* Cu2In2O5 (space group P2/c, no. 13): r2SCAN volume per atom 11.9 Å³ per atom [experiment: Cu2In2O5 (Pna21): volume = 11.85 Å³/atom (diffraction)]
* HfTiMnCo (space group F-43m, no. 216): r2SCAN abs. cross section per particle volume (small sphere in water, 400–700 nm) 9.1 μm²/μm³, abs. cross section per particle volume (small sphere in water, 700–1350 nm) 4.4 μm²/μm³
* Ca6Pd5Sn (space group Immm, no. 71): r2SCAN interband ε2 at 3 eV 4.1, interband ε2 at 5 eV 4.8
* CeCoGe (space group P4/nmm, no. 129): r2SCAN ΔHf -0.58 eV/atom
* Rb3Sc3US8 (space group R-3m, no. 166): r²SCAN+rVV10 valence-band separation Ev1 − Ev2 within the VBM spin channel 0.03 eV
* RbF (space group Pm-3m): r²SCAN shifted to the HSE06 gap refractive index n (λ → ∞) 1.50, high-frequency dielectric constant 2.24, refractive index at 589 nm 1.51, Abbe coefficient 97, direct absorption onset at α = 1 μm⁻¹ 8.42 eV, calculated absorption threshold measured from the band-gap energy 0.01 eV [experiment: RbF (Fm-3m): refractive index = 1.394 (at 750 nm), electronic permittivity = 1.96]
* LiInSiO4 olivine: r2SCAN number of electrons in occupied 5s states per In atom 0.5, barycentre of the filled part of the In 5s band referenced to the valence band edge Ev -5.13 eV, number of electrons in occupied 5p states per In atom 0.7, barycentre of the filled part of the In 5p band referenced to the valence band edge Ev -3.41 eV, number of electrons in occupied 3p states per Si atom 0.9, barycentre of the filled part of the Si 3p band referenced to the valence band edge Ev -3.65 eV
* Y5RuAu2 (space group Pbam, no. 55): r2SCAN bare Drude plasma energy 2.14 eV, smallest principal value of unscreened ħω_p 1.69 eV, energy of the lowest-lying plasmon 12.36 eV, plasmonic quality factor −ε1/ε2 at 633 nm 0.05, fraction of incident sunlight absorbed by an opaque specimen 45 %, visible transmittance T_vis at a film thickness of 10 nm 31 %